First-principles data

## Sc3AlN4 in Pm-3m, at 8 GPa
DFT-HSE06 results
lattice constant a: 4.362 Å
density: 4.360 g/cm³
mean distance to the nearest neighbour: 2.181 Å
shortest distance from N to its first shell of neighbours: 2.181 Å
longest distance from N to its first shell of neighbours: 2.181 Å
change in volume: -3.289 %

## CdZn3Se4 in R3m
DFT-HSE06 results
lattice constant a: 4.101 Å
lattice constant c: 40.46 Å
density: 5.280 g/cm³
mean distance to the nearest neighbour: 2.486 Å

## KY2F7 in Cmmm, no. 65
DFT-r2SCAN results
lattice constant a: 7.002 Å
lattice constant b: 11.18 Å
lattice constant c: 4.328 Å
density: 3.431 g/cm³
mean distance to the nearest neighbour: 2.288 Å
mean distance from Y to its 7 nearest neighbours: 2.219 Å

## Sr2CoZnO2Se2 in P3m1, no. 156, ε_[11-20] = -1%, uniaxial
DFT-HSE06 results
remark: not the ground state
lattice constant a: 4.028 Å
lattice constant c: 11.82 Å
density: 4.928 g/cm³
mean distance to the nearest neighbour: 2.168 Å
shortest distance from Se to its first shell of neighbours: 2.485 Å
longest distance from Se to its first shell of neighbours: 2.517 Å

## SrLa2S2F4 in I4/mmm, no. 139
DFT-HSE06 results
lattice constant a: 4.054 Å
lattice constant c: 19.79 Å
density: 5.162 g/cm³
mean distance to the nearest neighbour: 2.609 Å

## Sc2GaN3 in Immm, no. 71, (001) biaxial strain, ε = +2.4%
DFT-r2SCAN results
lattice constant a: 3.201 Å
lattice constant b: 4.600 Å
lattice constant c: 9.183 Å
density: 4.954 g/cm³
mean distance to the nearest neighbour: 2.195 Å
shortest distance from Ga to its first shell of neighbours: 2.179 Å

## montroydite (HgO)
HSE06+D3 results
remark: doubtful: two programs disagree under rVV10
lattice constant a: 6.648 Å
mean distance to the nearest neighbour: 2.029 Å
shortest distance from Hg to its first shell of neighbours: 2.029 Å
longest distance from Hg to its first shell of neighbours: 2.032 Å
observed: a = 6.613, b = 5.521, c = 3.522 Å (diffraction, on the paper's own axes)

## RbCdBiI6 in P312, no. 149, 3 GPa
DFT-r2SCAN results
lattice constant a: 7.662 Å
lattice constant c: 7.134 Å
density: 5.349 g/cm³
mean distance to the nearest neighbour: 3.004 Å
shortest distance from Cd to its first shell of neighbours: 2.944 Å
longest distance from Cd to its first shell of neighbours: 2.944 Å

## W6AlGa2C3 in Cm
DFT-r2SCAN results
remark: doubtful: the k-mesh, or the interpolation on it, may be too coarse
lattice constant a: 5.089 Å
lattice constant b: 8.819 Å
lattice constant c: 7.158 Å

## ScGaAl2N4 in P4mm, no. 99, 4 GPa
DFT-r2SCAN results
lattice constant a: 2.991 Å
lattice constant c: 8.322 Å
density: 5.011 g/cm³
mean distance to the nearest neighbour: 1.999 Å
shortest distance from Al to its first shell of neighbours: 1.933 Å
longest distance from Al to its first shell of neighbours: 2.115 Å

## Ba2SrZn in P4/mmm, no. 123
DFT-r2SCAN results
lattice constant a: 4.186 Å
lattice constant c: 10.74 Å
density: 3.774 g/cm³
mean distance to the nearest neighbour: 3.686 Å

## Ir2In2B in Immm, no. 71, 4.5 GPa
DFT-r2SCAN results
lattice constant a: 3.288 Å
lattice constant b: 5.554 Å
lattice constant c: 8.509 Å
density: 13.36 g/cm³
mean distance to the nearest neighbour: 2.389 Å
shortest distance from Ir to its first shell of neighbours: 2.111 Å

## MgLaPdSi2 in F222
DFT-r2SCAN results
lattice constant a: 5.969 Å
lattice constant b: 5.976 Å
lattice constant c: 10.85 Å
density: 5.594 g/cm³
mean distance to the nearest neighbour: 2.635 Å
mean distance from La to its 16 nearest neighbours: 3.325 Å

## SrZrN2 in R-3m, no. 166
DFT-r2SCAN results
lattice constant a: 3.376 Å
lattice constant c: 17.77 Å
density: 5.875 g/cm³
mean distance to the nearest neighbour: 2.370 Å
mean distance from Sr to its 6 nearest neighbours: 2.637 Å
observed: a = 3.373, c = 17.676 Å (powder X-ray diffraction)

## MnFe2 in Cmcm, no. 63, (100) biaxial strain, ε = +2.4%
DFT-r2SCAN results
lattice constant a: 2.408 Å
lattice constant b: 13.01 Å
lattice constant c: 3.964 Å
density: 8.915 g/cm³
mean distance to the nearest neighbour: 2.408 Å
shortest distance from Mn to its first shell of neighbours: 2.408 Å

## LuCoIrGe2 in I-4m2, no. 119, (001) biaxial strain, ε = +0.75%
DFT-r2SCAN results
lattice constant a: 4.022 Å
lattice constant c: 10.10 Å
density: 11.61 g/cm³
mean distance to the nearest neighbour: 2.533 Å
shortest distance from Co to its first shell of neighbours: 2.392 Å
longest distance from Co to its first shell of neighbours: 2.392 Å

## ordered Ca0.5Sr0.5Au2 in C2/m, no. 12
DFT-r2SCAN results
lattice constant a: 9.524 Å
lattice constant b: 7.477 Å
lattice constant c: 4.632 Å
density: 10.56 g/cm³
mean distance to the nearest neighbour: 2.897 Å
mean distance from Ca to its 12 nearest neighbours: 3.275 Å

## Cd2Si2PSbAs2 in C2, no. 5, ε_[010] = +2%, uniaxial
DFT-HSE06 results
lattice constant a: 12.32 Å
lattice constant b: 6.081 Å
lattice constant c: 5.967 Å
density: 4.878 g/cm³
mean distance to the nearest neighbour: 2.408 Å
shortest distance from Cd to its first shell of neighbours: 2.574 Å

## ZrAl3-type Pd3In in I4/mmm, no. 139, ε_[001] = +1%, uniaxial
DFT-r2SCAN results
lattice constant a: 4.069 Å
lattice constant c: 15.46 Å
density: 11.27 g/cm³
mean distance to the nearest neighbour: 2.799 Å
shortest distance from In to its first shell of neighbours: 2.805 Å
longest distance from In to its first shell of neighbours: 2.877 Å

## GaAl2N2P in Cm, no. 8
DFT-r2SCAN results
lattice constant a: 11.12 Å
lattice constant b: 3.358 Å
lattice constant c: 4.736 Å
density: 3.772 g/cm³
mean distance to the nearest neighbour: 1.981 Å
β of the conventional cell: 114.5 °

## Ga3AlP2As2 in R3m, no. 160
DFT-r2SCAN results
lattice constant a: 3.934 Å
lattice constant c: 38.54 Å
density: 4.319 g/cm³
mean distance to the nearest neighbour: 2.392 Å

## MgSiP2 in Cm, no. 8
DFT-HSE06 results
lattice constant a: 12.70 Å
lattice constant b: 3.773 Å
lattice constant c: 7.041 Å
density: 2.272 g/cm³
mean distance to the nearest neighbour: 2.287 Å
β of the conventional cell: 97.76 °
observed: MgSiP2 (chalcopyrite, I-42d): density 2.296 g/cm³ (X-ray)

## ZnInAsSe in R3m, -0.5% biaxial strain in the (0001) plane
DFT-HSE06 results
lattice constant a: 4.180 Å
lattice constant c: 20.47 Å
density: 5.372 g/cm³
mean distance to the nearest neighbour: 2.504 Å
shortest distance from As to its first shell of neighbours: 2.446 Å
longest distance from As to its first shell of neighbours: 2.577 Å

## Ba3Sc4O9 in R-3, no. 148
DFT-r2SCAN results
lattice constant a: 5.791 Å
lattice constant c: 23.80 Å
density: 5.302 g/cm³
mean distance to the nearest neighbour: 2.195 Å